Crystal, Space group, Case, Theory, Result, lab value
delafossite CuGaO2, -, at a pressure of 10 GPa, PBEsol, G_VRH 61.09 GPa; Hill-averaged Young's modulus 167.1 GPa; elastic stiffness c11 295.9 GPa; elastic stiffness c12 116.1 GPa; elastic stiffness c13 142.7 GPa, -
ordered Ta0.75Nb0.25C, I4/mmm, -, PET-OMAD-S (machine-learned potential), G_VRH 149.0 GPa; Hill-averaged Young's modulus 383.2 GPa; elastic stiffness c11 632.2 GPa; elastic stiffness c12 133.0 GPa; elastic stiffness c13 131.2 GPa; elastic stiffness c33 631.8 GPa, -
2H delafossite AgCoO2, -, -, PBEsol, G_VRH 57.58 GPa; Hill-averaged Young's modulus 156.8 GPa; elastic stiffness c11 308.9 GPa; elastic stiffness c12 109.6 GPa; elastic stiffness c13 120.6 GPa; elastic stiffness c33 385.5 GPa, -
wurtzite ZnO, -, "biaxial ε∥ = -1%, (0001) plane", PBEsol, G_VRH 38.60 GPa; Hill-averaged Young's modulus 106.8 GPa; elastic stiffness c11 204.6 GPa; elastic stiffness c12 130.7 GPa; elastic stiffness c13 118.0 GPa, "unstrained ZnO (P63mc): shear modulus = 45.6 GPa (polycrystal, 298 K, density 5700 kg/m3, read from graph), Young's modulus = 122 GPa (single crystal), C11 = 210 GPa (single crystal), C13 = 106.1 GPa (300 K); unstrained ZnO (zincite, P63mc): C12 = 121.1 GPa (single crystal, 298 K)"
hcp Mg, P63/mmc, -, PET-OMAD-S (machine-learned potential), G_VRH 19.65 GPa; Hill-averaged Young's modulus 49.76 GPa; elastic stiffness c11 62.88 GPa; elastic stiffness c12 25.17 GPa; elastic stiffness c13 18.91 GPa; elastic stiffness c33 67.65 GPa, "shear modulus = 16.2 GPa (polycrystal, drawn, annealed), Young's modulus = 44 GPa (hcp, 293 K), C11 = 59.3 GPa (at room temperature, on a single crystal), C12 = 26.2 GPa (experimental value quoted from the AIP Handbook), C13 = 21.8 GPa (hcp), C33 = 61.5 GPa (hexagonal, single crystal, 298 K, adiabatic)"
ScGaPAs, R3m, lattice parameters set to InGaPAs values, PET-OMAD-S (machine-learned potential), G_VRH 11.13 GPa; Hill-averaged Young's modulus 31.64 GPa; elastic stiffness c11 87.85 GPa; elastic stiffness c12 52.88 GPa; elastic stiffness c13 52.61 GPa; elastic stiffness c33 114.3 GPa, -
TiHfCAs, P4/mmm, -, SevenNet-0 (machine-learned potential), G_VRH 83.92 GPa; Hill-averaged Young's modulus 219.7 GPa; elastic stiffness c11 269.2 GPa; elastic stiffness c12 183.2 GPa; elastic stiffness c13 85.60 GPa; elastic stiffness c33 493.2 GPa, -
HfNiGe, F-43m, -, PBEsol, G_VRH 90.56 GPa; Hill-averaged Young's modulus 228.3 GPa; elastic stiffness c11 273.9 GPa; elastic stiffness c12 101.4 GPa; elastic stiffness c44 93.54 GPa; highest zone-center phonon frequency of the computed cell 252.2 cm⁻¹, -